Calculations on monoclinic BaSr$_4$O$_5$ [C2/m] with rigid-ion Morse (force field) (remark: without LO-TO splitting) yield an ω$_{max}$(Γ) of 446 1/cm.

With r²SCAN+SOC, we obtain for substitutional Hf on the La site (HfLa) (site 1 of 2) in tetragonal MgLa$_3$In$_{12}$ [P4/mmm] (1 out of 6) an electronic DOS in a window of about ±0.4 eV centered on the Fermi energy of 0.434 states/eV per atom.

Calculations on YNi3Si3 [I4/mmm] with PBEsol yield an electronic DOS in a window of about ±0.4 eV centered on the Fermi energy of 0.375 states/eV per atom.

With r²SCAN, we obtain for Zr3Ta2AlC2 [P3m1] a ΔE$_f$ of -0.55 eV atom⁻¹.

With PBEsol, we obtain for the (010) surface plane of orthorhombic FeGeOS [P2$_1$2$_1$2$_1$] (3.6 Å thick film) a net magnetization of 0.00 μB/atom.

Calculations on a sheet of RhSb3S8 [R-3m] (2 layers) with HSEsol yield an E$_{vac}$ − E$_F$ of 5.31 eV.

Calculations on rhombohedral AlZn$_2$SbO$_6$ [R3] with PBEsol yield an elastic stiffness constant C$_{44}$ of 88.10 GPa, a VRH Poisson's ratio of 0.295, an isotropic aggregate V$_P$ of 7.333 km s⁻¹, a v$_t$ (polycrystal) of 3.956 km s⁻¹ and a θ$_D$ from elastic constants of 607.6 K.

With PBEsol, we obtain for monoclinic BaScAuTe$_3$ [P2$_1$/m] a ΔE$_f$ of -1.14 eV atom⁻¹.

With MACE-MPA-0+D3(BJ) (machine-learned potential), we obtain for Ca3Ga2P4 [C2/c] a ΔE$_f$ of -0.93 eV atom⁻¹.

With rev-vdW-DF2, we obtain for orthorhombic indium monosulfide [Cmcm] a V/N of 26.4 Å³ per atom. In experiments on InS (Pnnm), the volume is 23.29 Å³/atom (diffraction).

With PET-OMAD-S (machine-learned potential), we obtain for hexagonal TaMo$_3$C$_2$N$_2$ [P-6m2] a V/N of 10.2 Å³ per atom.

With r²SCAN, we obtain for the (101) surface plane of tetragonal Ba$_2$LaRh [P4/nmm] (8.0 Å thick film) a ⟨d$_{NN}$⟩ of 3.106 Å, an extent of the slab's atomic coordinates along the surface normal of 7.022 Å and a shortest interatomic distance of 2.566 Å.

With HSE06, we obtain for a neutral Pb vacancy (site 2 of 2) in MgPb3S4 [R-3m] (32-atom cell, from the pure elements) (remark: doubtful: it includes the strain energy of another functional's geometry) a ΔE$_f$ of 2.74 eV.

With r²SCAN, we obtain for substitutional N on the B site (NB) in tetragonal YRh$_4$B$_4$ [P4$_2$/nmc] (1 out of 16) an electronic DOS in a window of about ±0.4 eV centered on the Fermi energy of 0.365 states/eV per atom.

Calculations on the (111) surface plane of cubic uranium trisilicide [Pm-3m] (11.5 Å thick film) with N12 yield a computed energy band gap of 0.00 eV. As measured, bulk USi3 (Pm-3m) has a band gap of 0 eV (a metal, no gap).

Calculations on a neutral Ba monovacancy (VBa) in orthorhombic BaO$_8$Cl$_2$ [Fddd] (44-site supercell, all Δμ = 0 relative to the elemental phases) with r²SCAN+D3(BJ) yield a ΔE$_f$ of 12.72 eV.